Computed values

r²SCAN+rVV10 run on MoMnBa2O6 in P4/mmm finished: ΔHf = -2.74 eV per atom
RPA@r²SCAN run on Li3NbO4 in C2/m (remark: doubtful: it includes the strain energy of another functional's geometry) finished: ΔHf = -2.53 eV per atom
DFT (PBEsol) run on CuPbO2 in Cmmm finished: ΔHf = -0.72 eV per atom
r²SCAN+D3(BJ) run on Zr2Hf2Se7Te in Pm finished: ΔHf = -1.50 eV per atom
r2SCAN meta-GGA run on HfPt7 in Fm-3m finished: ΔHf = -0.55 eV per atom
r2SCAN meta-GGA run on MgCd4STe4 in Cm finished: ΔHf = -0.71 eV per atom
MACE-MPA-0 (machine-learned potential) run on NbTaO5 in P4/nmm finished: ΔHf = -2.85 eV per atom
rVV10 run on Ca6SO2F6 in P-31m finished: ΔHf = -3.55 eV per atom
r²SCAN+D3(BJ) run on zinc-blende HgS (remark: doubtful) finished: ΔHf = -0.23 eV per atom [lab value: formation enthalpy = -53.6 kJ/mol, or -0.278 eV/atom (metacinnabar, 298 K)]
r2SCAN meta-GGA run on In9Ir2Ca in P6/mmm finished: ΔHf = -0.29 eV per atom
TM run on TaCu2LiSeS3 in Ima2 (remark: doubtful: it includes the strain energy of another functional's geometry) finished: ΔHf = -0.73 eV per atom
WC run on Al2SnTe in I-42d finished: ΔHf = -0.08 eV per atom
rVV10 run on AlGaTe2 in Cm finished: ΔHf = -0.37 eV per atom
optB86b-vdW run on Pt5S in C2/m (remark: doubtful: it includes the strain energy of another functional's geometry) finished: ΔHf = 0.07 eV per atom
DFT (PBEsol) run on NbTaAs2 in P3m1 finished: ΔHf = 0.12 eV per atom
DFT (PBEsol) run on M-TaYO4 finished: ΔHf = -3.37 eV per atom [lab value: formation enthalpy = -2067 kJ/mol (powder, 298 K, oxide melt solution calorimetry)]
DFT-LDA run on W2AlInO8 in P-3m1 (remark: doubtful: it includes the strain energy of another functional's geometry) finished: ΔHf = -2.41 eV per atom
r²SCAN+D4 run on In3GaAs2Sb2 in Pmm2 (remark: doubtful: it includes the strain energy of another functional's geometry) finished: ΔHf = -0.27 eV per atom
DFT (PBEsol) run on Ta2SrAs2O11 in Cm finished: ΔHf = -2.29 eV per atom
PBEsol+SOC run on Sc2Rh4PbAl in P4/mmm (remark: doubtful: it includes the strain energy of another functional's geometry) finished: ΔHf = -0.82 eV per atom
DFT (PBEsol) run on Ta3Hf2Mo3C8 in P2/m finished: ΔHf = -0.52 eV per atom
DFT (PBEsol) run on Ru2SrBaO6 in P3m1 finished: ΔHf = -1.89 eV per atom
DFT (PBEsol) run on HgGeSe in Pmn21 finished: ΔHf = -0.10 eV per atom
r2SCAN meta-GGA run on InSc6YN8 in C2/m finished: ΔHf = -1.86 eV per atom